First-principles data

1. CaAuBi2 in P4/nmm, (100) surface, 11.7 Å film: HSE06 hybrid DFT (remark: doubtful: it includes the strain energy of another functional's geometry) surface energy per unit area 0.49 J m⁻²
2. Mg₄YCu₂ in #166: DFT (PBEsol) elastic stiffness c33 110.2 GPa, elastic stiffness c44 22.94 GPa, VRH Poisson's ratio 0.275, longitudinal sound velocity v_l (polycrystalline) 4.970 km s⁻¹, isotropic aggregate V_S 2.768 km s⁻¹, Θ_D (elastic) 342.5 K
3. RbMnAs in #129: DFT (PBEsol) a 4.059 Å, cell length c 11.33 Å [lab value: a = 4.4 Å (powder, 10.6 K, neutron diffraction)]
4. Ti2Pt3Zn2 in R-3m, (10-11) surface, 11.2 Å film: r2SCAN meta-GGA mean nearest-neighbour distance 2.502 Å, height difference between the highest and lowest nuclei in the film 10.04 Å, minimum nearest-neighbour distance 2.394 Å
5. Ti₄CuZn in #123, (110)-oriented surface, 4.1 Å slab: optPBE-vdW (remark: doubtful: it includes the strain energy of another functional's geometry) surface energy per unit area 1.85 J m⁻²
6. Y5Si3 in P63/mcm: DFT-LDA D(E) averaged from about 0.4 eV below to about 0.4 eV above E_F 0.679 states/eV per atom
7. MgHgZn2S4 in I-42m, Cu substituting for Hg, 1 in 4: PBEsol+SOC (remark: doubtful) total spin magnetic moment of the cell 0.406 μ_B, maximum atom-resolved spin moment 0.155 μ_B, max. abs. orbital moment on a single atom 0.015 μ_B
8. CoAg₃Al₃ in #160: DFT (PBEsol) D(E) averaged from about 0.2 eV below to about 0.2 eV above E_F 0.503 states/eV per atom, maximum atom-resolved spin moment 0.931 μ_B